We ran r2SCAN meta-GGA on L12 Ni₃Pt (+1% equibiaxial strain in (110)) (remark: without LO-TO splitting) and found that its ω_max(Γ) is 265 1/cm.
When monoclinic AlCdCuS₃ [Cm, #8] is calculated with GGA-PBEsol (remark: without LO-TO splitting), the ω_max(Γ) is 462 1/cm.
When trigonal Au₉LiPt₂ [P-3m1, #164] is calculated with r2SCAN meta-GGA (remark: without LO-TO splitting), the ω_max(Γ) is 271 1/cm.
We ran r²SCAN+D3(BJ) on SnF4 [I-43m] (at 6 GPa) (remark: without LO-TO splitting) and found that its ω_max(Γ) is 611 1/cm.
We ran PET-MAD-S 1.6 (machine-learned potential) on tetragonal La₄PbRh₄Si₃ [I4mm, #107] (lattice fixed to that of Y₄Rh₄PbSi₃) (remark: without LO-TO splitting) and found that its ω_max(Γ) is 332 1/cm.
We ran GAM on gamma-CuTi (+2.4% equibiaxial strain in (100)) (remark: without LO-TO splitting) and found that its ω_max(Γ) is 302 1/cm.
When cubic AsCsNa₂ [Fm-3m, #225] is calculated with GGA-PBEsol (remark: without LO-TO splitting), the ω_max(Γ) is 140 1/cm.
When trigonal F₆GaHgRb [P312, #149] is calculated with HSE06 hybrid DFT (remark: without LO-TO splitting), the ω_max(Γ) is 510 1/cm.
We ran r2SCAN meta-GGA on tetragonal F₄MgRbTl [I4mm, #107] (+2.4% equibiaxial strain in (001)) (remark: without LO-TO splitting) and found that its ω_max(Γ) is 472 1/cm.
When trigonal CsF₆NaSe [P312, #149] is calculated with r2SCAN meta-GGA (remark: without LO-TO splitting), the ω_max(Γ) is 525 1/cm.
We ran r²SCAN+D3(BJ) on W3MoS4O4 [Pm] (-2% uniaxial strain along [100]) (remark: without LO-TO splitting) and found that its ω_max(Γ) is 655 1/cm.
When trigonal Ga₂LuSrZn₂ [P-3m1, #164] is calculated with SevenNet-l3i5 (machine-learned potential) (remark: without LO-TO splitting), the ω_max(Γ) is 192 1/cm.
We ran r2SCAN meta-GGA on cubic ordered BaZr₀.₅Ti₀.₅O₃ [Fm-3m, #225] (remark: without LO-TO splitting) and found that its ω_max(Γ) is 780 1/cm.
When orthorhombic CLu₃ [Immm, #71] is calculated with HISS (remark: without LO-TO splitting), the ω_max(Γ) is 405 1/cm.
We ran GGA-PBEsol on rhombohedral barium titanate (remark: without LO-TO splitting) and found that its ω_max(Γ) is 517 1/cm. Experiment gives BaTiO3 (R3m) a highest zone-centre phonon of 522 cm⁻¹ (single crystal, Raman scattering).
We ran HSE06 hybrid DFT on orthorhombic S₂Sc₂Se [Immm, #71] (remark: without LO-TO splitting) and found that its ω_max(Γ) is 330 1/cm.
When tetragonal GaNiPd [P4/nmm, #129] is calculated with GGA-PBEsol (remark: without LO-TO splitting), the ω_max(Γ) is 272 1/cm.
We ran DFT-LDA on Sn2O3 [R-3] (+1.2% biaxial strain in the (0001) plane) (remark: doubtful: it relaxed to a cell whose proportions differ from the given one's by over 8%; without LO-TO splitting) and found that its ω_max(Γ) is 602 1/cm.
When trigonal Mg₂Pd₃Sb [P-3m1, #164] ((0001) in-plane biaxial strain of +2.4%, no out-of-plane cell relaxation) is calculated with r2SCAN meta-GGA (remark: without LO-TO splitting), the ω_max(Γ) is 245 1/cm.
We ran GGA-PBEsol on tetragonal Nb₂ReZn [P4/mmm, #123] (remark: without LO-TO splitting) and found that its ω_max(Γ) is 234 1/cm.
We ran GGA-PBEsol on hexagonal PtSb₂Zr₆ [P-62m, #189] ((11-20) in-plane biaxial strain of +3.6%, no out-of-plane cell relaxation) (remark: without LO-TO splitting) and found that its ω_max(Γ) is 204 1/cm.
When monoclinic lithium fluorosulfonate (LiSO₃F) [C2/m, #12] (-1.5% equibiaxial strain in (001)) is calculated with HSE06+D3(BJ) (remark: without LO-TO splitting), the ω_max(Γ) is 1371 1/cm.
We ran DFT-LDA on monoclinic ClHIK [Pm, #6] (remark: without LO-TO splitting) and found that its ω_max(Γ) is 1519 1/cm.
We ran PET-MAD-S 1.6 (machine-learned potential) on rhombohedral RbSbSn [R3m, #160] (remark: without LO-TO splitting) and found that its ω_max(Γ) is 167 1/cm.
When triclinic AsCuO₄Pb [P-1, #2] is calculated with r2SCAN meta-GGA (remark: without LO-TO splitting), the ω_max(Γ) is 821 1/cm.
When orthorhombic Bi₄O₄S₃ [Amm2, #38] is calculated with GGA-PBEsol (remark: without LO-TO splitting), the ω_max(Γ) is 441 1/cm.
We ran GGA-PBEsol on Mg2YSbO6 [R-3] (on the lattice of Mg2BiSbO6) (remark: without LO-TO splitting) and found that its ω_max(Γ) is 635 1/cm.
We ran PET-MAD-S 1.6 (machine-learned potential) on orthorhombic Ag₃Sn (under uniaxial strain of +1.5% in the [010] direction) (remark: without LO-TO splitting) and found that its ω_max(Γ) is 151 1/cm.
We ran DFT-LDA on orthorhombic Co₂PbSn₃ [Fmm2, #42] (under 8 GPa) (remark: without LO-TO splitting) and found that its ω_max(Γ) is 250 1/cm.
We ran vdW-DF2 on monoclinic Cu₂GeHgS₂Te₂ [C2, #5] (remark: without LO-TO splitting) and found that its ω_max(Γ) is 263 1/cm.
When monoclinic Ga₄O₈Si [C2/m, #12] ((001) in-plane biaxial strain of +4.5%, no out-of-plane cell relaxation) is calculated with GGA-PBEsol (remark: without LO-TO splitting), the ω_max(Γ) is 778 1/cm.
We ran r2SCAN meta-GGA on tetragonal ordered Sr₀.₅Ca₀.₅S₃ [P-4, #81] (remark: without LO-TO splitting) and found that its ω_max(Γ) is 466 1/cm.